Calculated properties

Calculations on TaSeS [R3m] (4 + 4 superlattice) with PBE+D3(BJ) yield a ρ_calc of 8.197 g cm⁻³, a mean nearest-neighbor separation of 2.519 Å, a length of lattice vector a of 3.375 Å, a unit-cell edge length c of 71.94 Å, a mean bond length at the S site for 3-fold coordination of 2.472 Å and a mean bond length at the Se site for 3-fold coordination of 2.588 Å.
Calculations on AsBa2Br2P [P1] (1 + 1 superlattice) with SevenNet-l3i5 (machine-learned potential) yield a bulk modulus of 31 GPa.
With DFT-r2SCAN, we obtain for a 2D sheet of BiScSe2Te (two layers, parallel, Te over a deeper Se) (remark: doubtful) a CBM depth below vacuum of 6.47 eV.
Calculations on a sheet of MoTe2 with HSEsol yield a CBM depth below vacuum of 3.64 eV.
As measured, TaC (Fm-3m) has a volume of 11.04 Å³/atom (diffraction). With PET-OMat-S (machine-learned potential), we obtain for TaC [P-62m] a volume per atom of 12.3 Å³ per atom.
With PET-OMat-S+D3(BJ) (machine-learned potential), we obtain for α-CsI3Sn a ΔHf of -1.23 eV per atom.
With DFT-PBEsol, we obtain for CoCu2Pt2RuTi2 [Pmmm] (2 + 2 superlattice) a mean bond length at the Ru site for 12-fold coordination of 2.680 Å.
With revPBE+D3(BJ), we obtain for a 2D sheet of GaSe (two layers, parallel, Se over a hollow) a CBM depth below vacuum of 3.84 eV.
With LAK, we obtain for KLaBi [Imm2] a DOS near EF (about ±0.4 eV) of 0.481 states/eV per atom.
Calculations on AlInO6Sc2 [R3] with DFT (LDA) yield a θD^el of 620.4 K.
With DFT (LDA), we obtain for Al2CNTi4 [P-6m2] (2 + 2 superlattice) a DOS near EF (about ±0.4 eV) of 0.417 states/eV per atom.
With DFT-PBEsol, we obtain for TiZr [P-6m2] (1 + 1 superlattice) a volume per atom of 19.7 Å³ per atom.
With vdW-DF-cx, we obtain for InAlN2 [P3m1] a ΔHf of -0.69 eV per atom.
With HSE03, we obtain for a 2D sheet of GeSSe (two layers, parallel, Se over Ge) (remark: doubtful: so small a gap may close between the k-points) a calculated band-gap energy of 0.09 eV.
Calculations on a 2D sheet of NbSe2 (two layers, parallel, Se over Se) with PBE+D3(BJ) yield a work function of 5.55 eV.
With r2SCAN+rVV10, we obtain for hexagonal NiS a DOS near EF (about ±0.4 eV) of 0.716 states/eV per atom.
Calculations on CNNbTa [Pmm2] (1 + 1 superlattice) with DFT-r2SCAN yield a ΔHf of -0.86 eV per atom.
Calculations on Hf3ZrC2N2 [Pm] with DFT-PBE (remark: doubtful: it includes the strain energy of another functional's geometry) yield a ΔHf of -1.39 eV per atom.
With MACE-MPA-0 (machine-learned potential), we obtain for CuFe2Ni6PtY2 [P-6m2] (1 + 1 superlattice) a volume per atom of 14.6 Å³ per atom.
Calculations on a sheet of InSe (two layers, turned 180°, Se over In) with DFT-PBEsol yield a CBM depth below vacuum of 4.46 eV.
Calculations on Ge4SSeTe2 [Pm] with DFT (LDA) yield a calculated band-gap energy of 0.42 eV.
Calculations on a 2D sheet of MoSeTe with PBE+D3(BJ) yield a ΔHf of -0.33 eV per atom.
Calculations on Al2B2N2AsP [P3m1] (3 + 3 superlattice) with DFT-PBEsol yield a ΔHf of -0.70 eV per atom.
Calculations on Ga2InP3 [P3m1] with MACE-MPA-0 (machine-learned potential) yield a ΔHf of -0.33 eV per atom.
Calculations on 3R-MoSSe with PET-OMat-S+D3(BJ) (machine-learned potential) yield a volume per atom of 18.5 Å³ per atom.
With PET-MAD-S 1.6 (machine-learned potential), we obtain for La2CF [R-3m] a ΔHf of -1.73 eV per atom.
With DFT-PBE, we obtain for a 2D sheet of PtS2 (two layers, parallel, S over S) a CBM depth below vacuum of 4.70 eV.
With DFT-PBE, we obtain for AsNbPTa [Imm2] a volume per atom of 16.9 Å³ per atom.
Calculations on Al3PAsSb [Cm] with HSE06@PBE yield a calculated band-gap energy of 1.47 eV.
With PBE+D3(BJ), we obtain for AlSe4V [P2/m] a net spin moment of 0.06 Bohr magnetons per atom.
With PBE+D3(BJ), we obtain for a 2D sheet of Ga2SSe a calculated band-gap energy of 2.24 eV.
With PBE+D3, we obtain for a 2D sheet of SSb2SeTe (remark: doubtful) an IP of 5.84 eV.